Computed values

compound  space group  system  theory  remark  result  measured
monoclinic ordered WS1.25Se0.75  Pm, #6  (001) in-plane biaxial strain of +1%  PBE+D3(BJ)  -  unit-cell edge length a 5.594 Å; b lattice parameter 3.231 Å; c-axis lattice parameter 12.36 Å; crystal density 8.416 g/cm³; average distance from each atom to its closest neighbor 2.446 Å; shortest center-to-vertex distance in the Se coordination polyhedron 2.528 Å  -
orthorhombic Ti2ZrPb3O9  Pmm2, #25  (001) in-plane biaxial strain of +2%  DFT-PBEsol  -  longest Ti bond length in the first coordination shell 2.044 Å; strain along the (001) plane normal -3.056 %  -
W3NbS6Se2  P3m1  -  PBE+D3(BJ)  -  crystal density 7.547 g/cm³; average distance from each atom to its closest neighbor 2.443 Å; unit-cell edge length a 3.221 Å; c-axis lattice parameter 24.36 Å; avg. NN distance at the Nb site (6 neighbors) 2.448 Å  -
tetragonal Bi2Cd  I4122, #98  -  MS2  doubtful  density of states within about 0.2 eV of the Fermi energy 0.123 states/eV per atom  -
tetragonal Al3Cu  P4/mmm, #123  -  DFT-r2SCAN  doubtful  average band velocity magnitude at EF 10.62 10⁵ m/s  -
tetragonal FeCo2CSn  P4/mmm, #123  sheared by +2.25% between the [001] and [110] axes  SevenNet-0 (machine-learned potential)  -  strain energy per atom 0.376 meV atom⁻¹; shear component of the stress tensor 0.473 GPa  -
Rb3Sb2Cl9  P321  -  DFT-PBEsol  -  calculated direct gap Eg,dir 2.356 eV  -
monoclinic ordered Pb3Hg0.5Zn0.5Se4  P2/m, #10  (001) in-plane biaxial strain of -2.4%  GFN1-xTB (tight binding)  doubtful: it relaxed to a cell whose proportions differ from the given one's by over 8%  strain energy per atom 7.999 meV atom⁻¹; average in-plane stress (tensile positive) -2.132 GPa  -
wurtzite silicon carbide  -  uniaxial ε_[11-20] = -2.25%, ε⊥ = 0  GW (G0W0@PBEsol)  -  calculated direct gap Eg,dir 5.085 eV  unstrained SiC (cubic, F-43m): smallest direct gap 6.0 eV (300 K)
cubic indium nitride  -  -  DFT-PBEsol  -  K0 136 GPa  InN (wurtzite, P63mc): bulk modulus 125.5 GPa (X-ray diffraction)
Ru3PtVSi5  P4mm  -  DFT-PBE  -  density of states within about 0.2 eV of the Fermi energy 0.388 states/eV per atom  -
hexagonal ordered InSe0.5S0.5  P63mc, #186  -  DFT (LDA)  -  formation enthalpy -0.54 eV atom⁻¹  -
tetragonal NbCoMgO4  P4122, #91  -  DFT-r2SCAN  -  magnetic moment per atom 0.29 μB/atom  -
ordered SnS1.8Se0.2  -  2D form  DFT-PBEsol  doubtful  conduction band minimum below the vacuum level 5.25 eV  -
tetragonal BiGa3Tl3Li  P4mm, #99  -  PBE+D3  doubtful: it includes the strain energy of another functional's geometry  formation enthalpy -0.07 eV atom⁻¹  -
monoclinic ordered Mg0.25Hg0.75Se  Pm, #6  -  SevenNet-0+D3(BJ) (machine-learned potential)  without LO-TO splitting  maximum zone-center phonon frequency (no LO-TO splitting) 271 cm^-1  -
rhombohedral V2BiTaLi4O12  R3, #146  (0001) in-plane biaxial strain of +0.8%  optB86b-vdW+U  doubtful: it includes the strain energy of another functional's geometry  strain energy per atom 0.222 meV atom⁻¹  -
rhombohedral Al2Zr5C3  R-3m, #166  uniaxial ε_[11-20] = +3%, ε⊥ = 0  PET-OMAD-S (machine-learned potential)  -  strain energy per atom 10.97 meV atom⁻¹; uniaxial normal stress (compression negative) 7.289 GPa  -
cubic barium titanate  Pm-3m, #221  -  DFT-HSE06  -  calculated direct gap Eg,dir 3.266 eV  band gap 3.41 eV (thermal gap from high-temperature equilibrium conductivity (above 600 C), conductivity minimum vs PO2)
WNbGe2Si2  Amm2  -  PET-OMAD-S (machine-learned potential)  -  lowest optical-branch frequency at the BZ center (negative for an imaginary mode) 95.54 cm^-1  -
Janus SnSSe  P3m1  +1% biaxial strain in the (0001) plane  GW (G0W0@PBE)  -  calculated energy band gap 1.17 eV  SnSSe (alloy, P-3m1): band gap 1.59 eV (nanostructure, diffuse reflectance)
antiperovskite PbCa3O  Pm-3m, #221  -  DFT-PBEsol  -  GH 48.07 GPa; Hill Young's modulus EH 112.7 GPa; C11 112.5 GPa; C12 29.52 GPa; C44 53.04 GPa; Poisson's ratio νH in the Hill approximation 0.172  -
CaCd2PSb  P3m1  -  DFT-PBE  -  calculated energy band gap 0.00 eV  -
rock-salt aluminum arsenide  -  (001) in-plane biaxial strain of -3%  GFN1-xTB (tight binding)  -  strain energy per atom 23.91 meV atom⁻¹; average in-plane stress (tensile positive) -8.524 GPa  -